Ba2LuWO6 (C2/m) was studied in PET-OMAD-S (machine-learned potential), where its average volume per atom equals 14.4 A^3/atom.
Within HSE06, BaRuCuGe2 (I-4m2) is found to have a compression modulus of 62 GPa.
Within PET-OMat-S (machine-learned potential), Mg2Co3In (Cmmm) is found to have a lowest ω_opt(Γ) (< 0 if imaginary) of 23.76 1/cm.
beta-HfMo2O8 (C2/c) (uniaxially strained by +3% along [100], zero transverse strain) was studied in HSE06, where its lowest ω_opt(Γ) (< 0 if imaginary) equals 67.08 1/cm.
MgCdZnTeO6 (R3) was studied in r²SCAN, where its lowest ω_opt(Γ) (< 0 if imaginary) equals 114.9 1/cm, its ε_∞ (isotropic average) equals 3.844, its orientationally averaged refractive index in the long-wavelength limit equals 1.960 and its n_e − n_o equals -0.057.
MgZrN2 (R-3m) was studied in B1WC, where its calculated energy band gap equals 2.15 eV.
Ba3La (Pmm2) (lattice parameters set to Ba3Sr values) was studied in LDA, where its near-Fermi-level density of states (DOS, window half-width ≈ 0.2 eV) equals 1.839 states/eV per atom.
ordered HgS0.25Se0.5Te0.25 (P2/m) was studied in SCAN, where its calculated energy band gap equals 0.00 eV.
Within revM11, Ca2MgAsSb (Cmc21) is found to have a calculated energy band gap of 6.06 eV.
In4BP3Sb2 (Cm) was studied in HSE06, where its calculated energy band gap equals 0.62 eV.
HfFeCoGa (F-43m) was studied in PET-OMat-S (machine-learned potential), where its average volume per atom equals 13.5 A^3/atom.
2H-NbS2 (+1.2% (0001) biaxial strain) was studied in rVV10, where its lowest ω_opt(Γ) (< 0 if imaginary) equals 32.57 1/cm.
CO2 (R-3m) (at 1.5 GPa) was studied in TASK, where its calculated energy band gap equals 9.22 eV.
Experiment gives unstrained LaNbO4 (monoclinic fergusonite, C2/c) a band gap of 4.35 eV (powder, UV-vis diffuse reflectance). monoclinic LaNbO4 (+2.4% biaxial strain in (001), no Poisson relaxation) was studied in r²SCAN+SOC, where its calculated lowest direct band-gap energy E_dir equals 4.475 eV.
Within HSE06, ordered Ti1.5Hf0.5Cu (P4/mmm) is found to have an average volume per atom of 16.4 A^3/atom.
VSiC2 (R3m) was studied in PBEsol, where its elastic tensor component C13 equals 110.0 GPa, its elastic tensor component C33 equals 399.9 GPa, its elastic tensor component C44 equals 54.54 GPa, its Drude plasma energy ħω_p averaged over directions equals 3.357 eV, its ω_p (basal plane) equals 3.177 eV and its intraband plasma frequency ω_p (E ∥ c) equals 3.690 eV.